According to r²SCAN+rVV10, Ba2F5 (Ibam, No. 72) has an elongation of the equilibrium shape of 1.027, a flatness of the equilibrium shape of 1.11, a mean surface energy of the equilibrium shape of 0.54 J/m², a formation energy of a 5 nm particle of -3.557 eV per atom and a sphericity of the equilibrium shape of 0.95.
According to r²SCAN+rVV10, the (112) surface of CS2 (Cmce) has a surface energy of 0.11 J/m2.
At the r²SCAN+rVV10 level, Li2GeVO5 (P4/nmm) shows a formation energy of -2.35 eV/atom.
At the r²SCAN+rVV10 level, Sc4P3Te (R-3m, No. 166) shows a computed band gap of 0.00 eV.
At the r2SCAN meta-GGA level, Rh5Zr2Si3 (Cmc21, No. 36) shows a formation energy of -1.00 eV/atom.
According to r2SCAN meta-GGA, the (11-20) surface plane of Mo3W2Ta4 (P-3m1, No. 164) has a surface energy of 3.02 J/m2.
According to r2SCAN meta-GGA, V3Co20B6 (Fm-3m) has a density of 8.30 g/cm³, an energy above competing phases of 66 meV/atom, a cohesive energy of 5.21 eV/atom and a states at Fermi level of 0.79 per eV per atom.
At the DD-r²SCANH with spin-orbit coupling level, chalcopyrite CuGaS2 (I-42d) shows a computed band gap of 2.22 eV. Experimentally, it has a band gap of 2.43 eV (chalcopyrite).